First-principles data

Q: What does DFT (LDA) give for AuNiYZn (R3m, no. 160) (under biaxial strain of +2.25% in the (0001) plane) (remark: without LO-TO splitting)?
A: The top zone-centre optical mode is 210 cm-1.

Q: What does rVV10 give for F4MoN2 (P-1, no. 2) (under uniaxial strain of -0.8% in the [100] direction) (remark: without LO-TO splitting)?
A: The top zone-centre optical mode is 2321 cm-1.

Q: What does r2SCAN+D3(BJ) give for ordered In0.5Ga0.5Se0.5Te0.5 (P3m1, no. 156) (remark: without LO-TO splitting)?
A: The top zone-centre optical mode is 257 cm-1.

Task: estimate the PET-MAD-S 1.6 (machine-learned potential) result for BaPb3S4 (Cmmm, no. 65) (remark: without LO-TO splitting).
Answer: top zone-centre optical mode 249 cm-1

Q: What does MACE-MPA-0 (machine-learned potential) give for S5Ta2 (C2/m, no. 12) (remark: without LO-TO splitting)?
A: The top zone-centre optical mode is 439 cm-1.

Q: What does r2SCAN+D3(BJ) give for BaO4 (P2/m, no. 10) (with the lattice vectors of CaO4) (remark: without LO-TO splitting)?
A: The top zone-centre optical mode is 1437 cm-1.

Task: estimate the DFT (r2SCAN) result for Cs2TiSe3 (Cmcm) (remark: without LO-TO splitting).
Answer: top zone-centre optical mode 354 cm-1

Q: What does HISS give for D022 Al3V (I4/mmm, no. 139) (remark: without LO-TO splitting)?
A: The top zone-centre optical mode is 410 cm-1.

Q: What does DFT-PBEsol give for Cu2GeMgSe3Te (Cm, no. 8) (with the lattice vectors of MgCu2SiSe3Te) (remark: without LO-TO splitting)?
A: The top zone-centre optical mode is 291 cm-1.

Task: estimate the PET-OMAD-S (machine-learned potential) result for AlO3Y (P21/m, no. 11) (remark: without LO-TO splitting).
Answer: top zone-centre optical mode 758 cm-1

Task: estimate the DFT (r2SCAN) result for CsNaO4Os (I-4, no. 82) (remark: without LO-TO splitting).
Answer: top zone-centre optical mode 899 cm-1

Task: estimate the DFT-PBEsol result for cubic perovskite Cl3MgRb (under biaxial strain of +1% in the (110) plane) (remark: without LO-TO splitting).
Answer: top zone-centre optical mode 274 cm-1

In the lab, C6Sr (stage-1 graphite intercalation compound, P63/mmc) shows a highest zone-centre phonon of 1510 cm⁻¹ (300 K, micro-Raman).
Q: What does hybrid DFT (HSE06) give for C6Sr (R-3m, no. 166) (remark: without LO-TO splitting)?
A: The top zone-centre optical mode is 1466 cm-1.

Task: estimate the DFT-PBEsol result for AlCsSe3 (Cc, no. 9) (under biaxial strain of -0.8% in the (001) plane) (remark: without LO-TO splitting).
Answer: top zone-centre optical mode 396 cm-1

Q: What does PET-OMat-S (machine-learned potential) give for Ir2NbTiY (I-4m2, no. 119) (remark: without LO-TO splitting)?
A: The top zone-centre optical mode is 274 cm-1.

Q: What does DFT-PBEsol give for MgTe (P3m1) (remark: without LO-TO splitting)?
A: The top zone-centre optical mode is 281 cm-1.

Task: estimate the DFT-PBEsol result for Li5Ni (P-62m, no. 189) (with the lattice vectors of Li5Pd) (remark: without LO-TO splitting).
Answer: top zone-centre optical mode 425 cm-1

Task: estimate the rVV10 result for Bi2Cu2O2SSe (P4mm, no. 99) (remark: without LO-TO splitting).
Answer: top zone-centre optical mode 409 cm-1

Q: What does HSE12+SOC give for BaPbSe2 (P63/mmc, no. 194) (with the lattice vectors of BaCaSe2) (remark: without LO-TO splitting)?
A: The top zone-centre optical mode is 182 cm-1.

Q: What does MACE-MPA-0 (machine-learned potential) give for LiNiSiY (F-43m, no. 216) (remark: without LO-TO splitting)?
A: The top zone-centre optical mode is 443 cm-1.

Task: estimate the DFT-PBEsol result for InMgRhTi (F-43m, no. 216) (remark: without LO-TO splitting).
Answer: top zone-centre optical mode 313 cm-1

Task: estimate the DFT (r2SCAN) result for FeO6Pb2W (Fm-3m, no. 225) (with the lattice vectors of Ba2FeWO6) (remark: without LO-TO splitting).
Answer: top zone-centre optical mode 725 cm-1

Q: What does DFT-PBEsol give for BGa2P3 (Imm2, no. 44) (remark: without LO-TO splitting)?
A: The top zone-centre optical mode is 696 cm-1.

Q: What does PET-MAD-S 1.6 (machine-learned potential) give for ordered Mg0.6Zn0.4Te (I-4m2, no. 119) (with the lattice vectors of Cd3Zn2Te5) (remark: without LO-TO splitting)?
A: The top zone-centre optical mode is 295 cm-1.